At the vdW-DF3-opt1 level, Y2Au4In3 in P-3m1 shows an atomic volume of 21.3 A^3/atom.
According to DFT (PBEsol), LiNbRhGa in F-43m has an atomic volume of 14.0 A^3/atom.
According to SCC-DFTB (tight binding), Ag in Im-3m has an atomic volume of 19.3 A^3/atom. Experiment gives Ag (Fm-3m) a volume of 17.06 Å³/atom (diffraction).
At the DFT (PBEsol) level, cubic ZrO2 in Fm-3m shows an atomic volume of 10.8 A^3/atom. Experiment gives ZrO2 (Fm-3m) a volume of 10.99 Å³/atom (diffraction).
At the PET-OMAD-S (machine-learned potential) level, MgCdZnSe3 in Imm2 shows an atomic volume of 25.5 A^3/atom.
According to TM, PtNi3Si2 in P-6m2 has an atomic volume of 11.7 A^3/atom.
According to SevenNet-0 (machine-learned potential), MnCo2Pd5 in Cmmm has an atomic volume of 14.3 A^3/atom.
According to vdW-DF-cx, A15 Ta3Au in Pm-3n has an atomic volume of 17.5 A^3/atom. When Ta3Au (Pm-3n) is measured, the volume is 17.78 Å³/atom (diffraction).
According to r2SCAN meta-GGA, NaAlSi in P4/nmm has an atomic volume of 20.6 A^3/atom. Experimentally, it has a volume of 21.03 Å³/atom (diffraction).
According to PET-OMat-S (machine-learned potential), HgPbMn<sub>2</sub>Te<sub>4</sub> in C2/m has an atomic volume of 28.1 A^3/atom.
At the HSE06 hybrid DFT level, ZnWO<sub>4</sub> in I4<sub>1</sub>/a shows an atomic volume of 11.5 A^3/atom. Measurements on ZnWO4 (P2/c) find a volume of 11.03 Å³/atom (diffraction).
At the DFT (PBEsol) level, A15 Ti3Ir in Pm-3n (-1% uniaxial strain along [001]) shows an atomic volume of 15.2 A^3/atom. Experimentally, unstrained Ti3Ir (Pm-3n) has a volume of 15.71 Å³/atom (diffraction).
According to DFT-LDA, rhombohedral Bi (uniaxial strain ∥ [11-20]: +1.5%) has an atomic volume of 33.6 A^3/atom. Measurements on unstrained Bi (R-3m) find a volume of 34.99 Å³/atom (4 K, diffraction).
At the DFT (PBEsol) level, U<sub>2</sub>RhC<sub>2</sub> in I4/mmm shows an atomic volume of 14.4 A^3/atom.
At the r2SCAN meta-GGA level, CuAl<sub>6</sub> in I4/mmm (-0.75% (001) biaxial strain) shows an atomic volume of 15.0 A^3/atom.
According to r2SCAN meta-GGA, Ru<sub>2</sub>Al<sub>3</sub> in I4/mmm (pressure: 5 GPa) has an atomic volume of 13.2 A^3/atom.
According to AM05, Li4OBr2 in I4/mmm has an atomic volume of 15.1 A^3/atom.
At the DFT (PBEsol) level, SiO<sub>2</sub> in P6<sub>3</sub>22 (uniaxial strain ∥ [11-20]: -0.8%) shows an atomic volume of 15.9 A^3/atom. When unstrained SiO2 (P3221) is measured, the volume is 12.56 Å³/atom (diffraction).
According to r2SCAN meta-GGA, LaY4ScO9 in Cm has an atomic volume of 13.8 A^3/atom.
At the r2SCAN meta-GGA level, BaRhSbO6 in P-31c shows an atomic volume of 15.4 A^3/atom.
At the CHGNet 0.3.0 (machine-learned potential) level, La<sub>2</sub>NiCdO<sub>6</sub> in R-3 shows an atomic volume of 12.9 A^3/atom.
At the r2SCAN meta-GGA level, CoNi4Cu3 in Cmmm shows an atomic volume of 10.9 A^3/atom.
At the HSE06 hybrid DFT level, Ir<sub>3</sub>Zn<sub>4</sub> in R-3m shows an atomic volume of 14.9 A^3/atom.
At the rev-vdW-DF2 level, TlInCl<sub>6</sub> in C2 (-3.6% (001) biaxial strain) shows an atomic volume of 25.8 A^3/atom.